Simulation summary

1. zinc-blende ZnS: DFT-PBEsol ε∞ (isotropic average) 6.064, long-wavelength index of refraction (isotropic average) 2.462, linear birefringence (e-ray index minus o-ray index) 0.000; vs experiment: electronic permittivity 5.13 (cubic), refractive index 2.36 (β, single crystal, at 600 nm); ZnS (wurtzite, P63mc): size of the birefringence 0.02
2. rhombohedral BaTiO₃, biaxial ε∥ = -1.5%, (0001) plane: DFT (LDA) ε∞ (isotropic average) 5.745, long-wavelength index of refraction (isotropic average) 2.397, linear birefringence (e-ray index minus o-ray index) -0.112; vs experiment: unstrained BaTiO3 (P4mm): electronic permittivity 5.76 (approximate, square of visible refractive index 2.4), size of the birefringence 0.07 (single crystal); unstrained BaTiO3 (perovskite): refractive index 2.4 (optical)
3. ScGa2AlSe6 in R3: DFT-PBEsol (remark: doubtful) ε∞ (isotropic average) 13.52, long-wavelength index of refraction (isotropic average) 3.677
4. 4H-SiC in P6₃mc, biaxial ε∥ = +2.4%, (0001) plane: PBEsol+D3(BJ) ε∞ (isotropic average) 7.350; vs experiment: unstrained SiC (4-layer polytype, P63mc): electronic permittivity 6.78 (along c, fit to measured refractive indices)
5. AlBNAs in P6̄m2: PBE+D3(BJ) (remark: doubtful) ε∞ (isotropic average) 10.86, long-wavelength index of refraction (isotropic average) 3.295
6. Ba₂ZrTiO₆ in Fm3̄m, under 5 GPa pressure: DFT-PBEsol ε∞ (isotropic average) 5.725, long-wavelength index of refraction (isotropic average) 2.393, linear birefringence (e-ray index minus o-ray index) 0.000
7. InAl3P2As2 in Pmm2, -1.5% biaxial strain in the (010) plane: DFT-PBEsol (remark: doubtful) ε∞ (isotropic average) 9.642
8. rock-salt BaS in Fm-3m: DFT-PBE ε∞ (isotropic average) 4.808, long-wavelength index of refraction (isotropic average) 2.193, linear birefringence (e-ray index minus o-ray index) 0.000; vs experiment: electronic permittivity 4.5 (rock-salt), refractive index 2.155 (at 589 nm)